First-principles data

[vdW-DF-cx] SiC (silicon carbide) (space group Imm2), at 4 GPa: atomic volume = 11 Å3/atom; vs measured: SiC (R3m) at ambient pressure: volume = 10.36 Å³/atom (diffraction)
[HSE12+SOC] HfPt7 (space group Fm-3m): atomic volume = 16 Å3/atom
[DFT (PBEsol)] Mg5HgS2Te4 (space group P3m1): atomic volume = 30 Å3/atom
[SevenNet-l3i5 (machine-learned potential)] Nb3Mo2WRu3Ni3 (space group P-1): atomic volume = 15 Å3/atom
[DFT (PBEsol)] BaSr4N2Se2 (space group C2/m): atomic volume = 26 Å3/atom
[DFT (PBEsol)] CuZnBi (space group F-43m): atomic volume = 20 Å3/atom
[MACE-MPA-0 (machine-learned potential)] ZrFeCo4 (space group F-43m): atomic volume = 13 Å3/atom
[r2SCAN+D3(BJ)] Ga2InN2As (space group P3m1): atomic volume = 16 Å3/atom
[r2SCAN meta-GGA] PdPtAuCu2 (space group Cm), at 5 GPa: atomic volume = 14 Å3/atom
[HSE06 hybrid DFT] Sn6Si3Ge (space group R3m): atomic volume = 29 Å3/atom
[r2SCAN meta-GGA] hexagonal InGaO3, +0.8% biaxial strain in the (11-20) plane: atomic volume = 12 Å3/atom; vs measured: unstrained InGaO3 (P63/mmc): volume = 11.42 Å³/atom (diffraction)
[r2SCAN meta-GGA] In2Ga3As4Sb (space group R3m), +1% biaxial strain in the (0001) plane: atomic volume = 27 Å3/atom